## BaZn2 in P6/mmm
r²SCAN results
volume: 28.2 Å³/atom

## MnNi3P2 in #224
r²SCAN results
volume: 12.2 Å³/atom

## LiNiCoO4 in #74
r2SCAN+U results
volume: 9.0 Å³/atom

## Ba4Bi2O9 in P-3m1
r²SCAN results
volume: 18.0 Å³/atom

## Li4BO2I3 in #5
GGA-PBE results
volume: 25.2 Å³/atom

## K2CoBr4 in #11
r²SCAN results
volume: 33.3 Å³/atom

## Rb2AgTaSe4 in Fddd
r2SCAN+rVV10 results
volume: 31.7 Å³/atom

## Sr2CoTiO6 in #225
r²SCAN results
volume: 11.2 Å³/atom

## RbWMo2S3 in Pm
r2SCAN+rVV10 results
volume: 21.9 Å³/atom

## AgCa2Ta3O10 in P4/mmm
GGA-PBE results
volume: 14.4 Å³/atom

## Cs2WCl4F2 in #139
r2SCAN+rVV10 results
volume: 28.2 Å³/atom

## MgP4 in #14
HSEsol results
volume: 19.2 Å³/atom
measured: volume 19.46 Å³/atom (diffraction)

## KPbVO4 in #164
r²SCAN results
volume: 16.3 Å³/atom

## Hf3GeO8 in I-42m
HSE results
volume: 10.8 Å³/atom

## Ca2O(OH)2 in #164
r2SCAN+rVV10 results
volume: 11.7 Å³/atom

## NaCrO2 in #227
r²SCAN results
volume: 9.9 Å³/atom

## CsKAu2 in Fm-3m
r2SCAN+rVV10 results
volume: 33.3 Å³/atom

## K4PdTeSe4 in #47
r2SCAN+rVV10 results
volume: 28.5 Å³/atom

## Ti5Sn2S12 in #10
r2SCAN+rVV10 results
volume: 21.4 Å³/atom

## RaAl2Se4 in #21
HSEsol results
volume: 29.1 Å³/atom

## Sr2CdAs2 in #36
r2SCAN+rVV10 results
volume: 28.5 Å³/atom
measured: volume 28.52 Å³/atom (150 K, diffraction)

## MoBe2C2 in #194
GGA-PBE results
volume: 8.1 Å³/atom

## Ba2BeP2 in Pmmn
r2SCAN+rVV10 results
volume: 26.9 Å³/atom

## Ca2MgWO6 in P21/c
GGA-PBE results
volume: 11.9 Å³/atom
measured: volume 11.60 Å³/atom (293 K, diffraction)

## Ag2CuZrF8 in #2
r²SCAN results
volume: 14.1 Å³/atom

## Ni2(PO4)F in P-1
r2SCAN+U results
volume: 11.8 Å³/atom

## CsFe2O4 in P-62c
r2SCAN+U results
volume: 18.4 Å³/atom

## Mn6Ir2N in #139
r²SCAN results
volume: 12.8 Å³/atom

## Li6SiS4I2 in #4
r²SCAN results
volume: 21.7 Å³/atom

## LiPF6 in #148
r²SCAN results
volume: 10.7 Å³/atom

## CuGaI4 in #112
r2SCAN+rVV10 results
volume: 35.1 Å³/atom
measured: CuGaI4 (I-4): volume 35.91 Å³/atom (diffraction)

## Rb2KCoF6 in #71
r2SCAN+U results
volume: 17.2 Å³/atom